Computed values

## HfSH2 [R3m]
mBEEF results
volume per atom: 10.8 Å³ per atom

## pyrochlore Sc2Si2O7 [Fd-3m], at 4 GPa
r2SCAN results
volume per atom: 9.0 Å³ per atom
expt.: Sc2Si2O7 (C2/m) at ambient pressure: volume 11.47 Å³/atom (diffraction)

## ordered Cd0.6Hg0.4Se [R3m]
HSE06 results
volume per atom: 29.2 Å³ per atom

## Si3CSn2 [Imm2], +0.75% (100) biaxial strain
r2SCAN results
volume per atom: 20.8 Å³ per atom

## AuAsO4 [I-4]
HSE06 results
volume per atom: 13.9 Å³ per atom

## TiHfGaAl [Pmmm]
HISS results
volume per atom: 17.1 Å³ per atom

## BeTe [P4_2/mnm]
PBEsol results
volume per atom: 23.2 Å³ per atom

## Al2GaAs2Sb [Pm]
HSE06 results
volume per atom: 24.9 Å³ per atom

## SnRaNa2Se4 [I-42m]
PBEsol results
volume per atom: 30.1 Å³ per atom

## VHfF6 [Fm-3m]
PBEsol results
volume per atom: 16.5 Å³ per atom
expt.: volume 16.25 Å³/atom (diffraction)

## AlGa2PAs2 [P3m1], -0.75% (0001) biaxial strain
r2SCAN results
volume per atom: 21.7 Å³ per atom

## BiPTe2S [P2/m]
PET-MAD-S 1.6+D3(BJ) (machine-learned potential) results
volume per atom: 28.4 Å³ per atom

## CuAg2Pt3 [P-3m1]
r2SCAN results
volume per atom: 15.2 Å³ per atom

## MAX-phase Ti2CGe, +0.5% (10-10) biaxial strain
PBEsol results
volume per atom: 13.1 Å³ per atom

## Ba3GeO [Pm-3m]
LDA results
volume per atom: 29.3 Å³ per atom

## Co2SbAsS2 [P2_1]
r2SCAN+rVV10 results
volume per atom: 15.3 Å³ per atom

## Al4Pt3Co [R3], pressure: 6 GPa
r2SCAN+rVV10 results
volume per atom: 13.4 Å³ per atom

## hexagonal Ga2S3
MACE-MPA-0 (machine-learned potential) results
volume per atom: 23.0 Å³ per atom
expt.: Ga2S3 (Cc): volume 21.34 Å³/atom (294 K, diffraction)

## ordered Mg0.2Cd0.8S0.4Se0.6 [R3m], -1.5% [0001] uniaxial strain
r2SCAN results
volume per atom: 26.7 Å³ per atom

## Cu2BaP2 [I4/mmm]
r2SCAN results
volume per atom: 19.3 Å³ per atom

## Y4SbS3 [I4/mmm]
HSE12s results
volume per atom: 23.2 Å³ per atom

## Mo2O2IBr3 [P1]
r2SCAN+rVV10 results
volume per atom: 23.2 Å³ per atom

## GaMnP2O8 [C2]
PBEsol results
volume per atom: 13.7 Å³ per atom

## purple gold (Al2Au)
optB88-vdW results
volume per atom: 18.5 Å³ per atom
expt.: volume 18.00 Å³/atom (diffraction)